First-principles data

At the PBEsol+U level, cubic Hf3SiO8 (P-43m) (fixed Hf3TiO8 cell) shows a theoretical smallest direct gap of 4.180 eV.
According to PBE, Al2SbAs (R3m) (-0.8% biaxial strain in the (0001) plane) has a lattice strain Δd/d0 of the (0001) planes of 0.401 %.
At the PBEsol level, CoNi3Ge2Si2 (Pm) (-1.5% uniaxial strain along [010]) shows a D(E) averaged from about 0.2 eV below to about 0.2 eV above EF of 0.292 states/eV per atom, a strain energy per atom of 0.349 meV per atom and a uniaxial stress (tension positive) of -0.513 GPa.
According to PBE+D3(BJ), monoclinic AlInNSb (Pm) (+1.6% (001) biaxial strain, out-of-plane dimension fixed) has an average nearest-neighbor distance ⟨dNN⟩ of 2.211 Å, a shortest center-to-vertex distance in the N coordination polyhedron of 1.886 Å and a longest N–X distance (X = first-shell neighbor) of 1.935 Å.
According to PBEsol, orthorhombic TiSc2BaO6 (Imm2) has a bulk modulus of 137 GPa.
According to MACE-MPA-0 (machine-learned potential), tetragonal SnCaO2S (P4/mmm) has a bulk modulus of 77 GPa.
Experimentally, InN (F-43m) has a highest zone-centre phonon of 457 cm⁻¹ (film, Raman scattering). According to PBE+D3, wurtzite indium nitride (P6_3mc) (under 4.5 GPa pressure) (remark: without LO-TO splitting) has a maximum zone-center phonon frequency (no LO-TO splitting) of 568 1/cm.
According to MACE-MPA-0 (machine-learned potential), trigonal ZnMgO2 (P3m1) (sheared by +1.5% between the [1-100] and [11-20] axes) has a lowest Γ-point phonon frequency excluding acoustic modes (imaginary reported as negative) of 127.6 1/cm.
At the PBE+D3(BJ) level, tetragonal AuSbS2 (P4mm) (-1.2% [110] uniaxial strain) shows a unit-cell edge length a of 4.871 Å, a c of 3.615 Å, a D_calc of 7.412 g/cm^3, an average nearest-neighbor distance ⟨dNN⟩ of 2.506 Å, a shortest center-to-vertex distance in the Sb coordination polyhedron of 2.691 Å and a longest Sb–X distance (X = first-shell neighbor) of 2.691 Å.
According to PBEsol, trigonal Zn2CdMgO4 (P3m1) (remark: doubtful: it includes the strain energy of another functional's geometry) has a formation energy of -1.6 eV/atom.
At the Stillinger-Weber (force field) level, orthorhombic Hg2SSe (Pmc2_1) shows a volume of 27 Å^3/atom.
According to MACE-MPA-0 (machine-learned potential), trigonal GeZnO2 (P3m1) has a formation energy of -1.2 eV/atom.